{"compound": "ScBaSi", "space_group": "P4/nmm", "system": "(1 0 0) surface plane, 9.5 Å slab", "method": "MGGAC", "calculated electronic band gap [eV]": 0.00}
{"compound": "Al3Cu2Ru", "space_group": "P4/mmm", "system": "(1 0 1) surface plane, 14.2 Å slab", "method": "HSE12s", "calculated electronic band gap [eV]": 0.00}
{"compound": "Al2Cu3Au", "space_group": "I4_1/amd", "method": "r2SCAN", "calculated electronic band gap [eV]": 0.00}
{"compound": "CuPdSr2As2", "space_group": "P-6m2", "method": "HSEsol", "calculated electronic band gap [eV]": 0.00}
{"compound": "ordered InTe0.75S0.25", "space_group": "Pm", "method": "HSE06", "calculated electronic band gap [eV]": 0.00}
{"compound": "In3Au6Sb2", "space_group": "P2_1/c", "system": "(0 1 0) surface plane, 11.3 Å slab", "method": "TM", "calculated electronic band gap [eV]": 0.00}
{"compound": "ScNiPt4", "space_group": "Cmmm", "method": "r2SCAN", "calculated electronic band gap [eV]": 0.00}
{"compound": "RhLaMgGe2", "space_group": "I-4m2", "system": "(1 0 0) surface plane, 8.3 Å slab", "method": "HSE06", "calculated electronic band gap [eV]": 0.00}
{"compound": "Pt3Pd2Ga", "space_group": "C2/m", "system": "(010) surface, 4.2 Å film", "method": "r2SCAN", "calculated electronic band gap [eV]": 0.00}
{"compound": "BC8 Si", "system": "(1 1 0) surface plane, H-passivated thin film, t = 9.3 Å", "method": "r2SCAN", "calculated electronic band gap [eV]": 0.59, "experiment": "bulk Si (Ia-3): band gap 0.03 eV (far-infrared transmission)"}
{"compound": "GaZn2CuY4", "space_group": "R-3m", "system": "(11-20) surface plane, 9.9 Å slab", "method": "LDA", "calculated electronic band gap [eV]": 0.00}
{"compound": "Nb2Ta2CN3", "space_group": "P-3m1", "method": "HSE06", "calculated electronic band gap [eV]": 0.00}
{"compound": "Mn2SrF6", "space_group": "C2/m", "system": "(0 1 0) surface plane, 4.1 Å slab", "method": "HSEsol", "remark": "not the ground state", "calculated electronic band gap [eV]": 4.61}
{"compound": "SnCu2In2", "space_group": "C2/c", "method": "HSEsol", "calculated electronic band gap [eV]": 0.00}
{"compound": "GaFe3Si2", "space_group": "P6/mmm", "method": "PBEsol+DMFT", "calculated electronic band gap [eV]": 0.00}
{"compound": "Al2CoRh", "space_group": "Fm-3m", "system": "(1 1 0) surface plane, 16.4 Å slab", "method": "MS-B86bl", "calculated electronic band gap [eV]": 0.00}
{"compound": "CdCaBaSb2", "space_group": "Cmc2_1", "system": "(1 0 0) surface plane, 9.4 Å slab", "method": "HSE06", "calculated electronic band gap [eV]": 1.21}
{"compound": "ordered In0.75Ga0.25P0.25As0.75", "space_group": "P3m1", "system": "(11-20) surface plane, 10.5 Å slab", "method": "r2SCAN", "calculated electronic band gap [eV]": 1.31}
{"compound": "Hf2S3Se", "space_group": "Pm", "system": "sheet, 2 layers", "method": "HISS+SOC", "calculated electronic band gap [eV]": 1.91}
{"compound": "NiMnF6", "space_group": "R-3", "system": "(11-20) surface plane, 4.9 Å slab", "method": "r2SCAN", "calculated electronic band gap [eV]": 0.37}
{"compound": "Hf5CN4", "space_group": "C2/m", "system": "(1 0 0) surface plane, 13.9 Å slab", "method": "HSEsol", "calculated electronic band gap [eV]": 0.00}
{"compound": "ordered Na0.5Li0.5O", "space_group": "P6_3/mmc", "system": "(11-20) surface plane, 6.6 Å slab", "method": "PBEsol", "calculated electronic band gap [eV]": 1.80}
{"compound": "WTa5", "space_group": "Cmmm", "system": "(1 0 0) surface plane, 13.8 Å slab", "method": "HSE06", "calculated electronic band gap [eV]": 0.00}
{"compound": "Se", "space_group": "Pm-3m", "method": "r²SCAN+D3(BJ)-ATM", "calculated electronic band gap [eV]": 0.00, "experiment": "Se (gray, helical chains, P3121): band gap 1.84 eV"}
{"compound": "Al3IrCo3Ag", "space_group": "P4mm", "method": "PBEsol+DMFT", "calculated electronic band gap [eV]": 0.00}
{"compound": "Sm2CN2O2", "space_group": "P-3m1", "method": "HSE06", "remark": "doubtful", "calculated electronic band gap [eV]": 3.40}
{"compound": "ordered Mg2PtIn0.5Al0.5", "space_group": "P-6m2", "system": "(11-20) surface plane, 4.5 Å slab", "method": "HSEsol", "calculated electronic band gap [eV]": 0.00}
{"compound": "PtSnHfS2Se4", "space_group": "Cm", "method": "HSE06+D3(BJ)", "calculated electronic band gap [eV]": 1.56}
{"compound": "Zn2PtCo", "space_group": "Fm-3m", "method": "HSE03", "calculated electronic band gap [eV]": 0.00}
{"compound": "AlYCO", "space_group": "P6_3mc", "system": "(11-20) surface plane, 6.9 Å slab", "method": "HSE06", "calculated electronic band gap [eV]": 2.30}
{"compound": "Al3Co2Ti3", "space_group": "P-62m", "method": "r2SCAN", "calculated electronic band gap [eV]": 0.00}
{"compound": "Lu4Te3S4", "space_group": "C2/m", "method": "r2SCAN", "calculated electronic band gap [eV]": 1.59}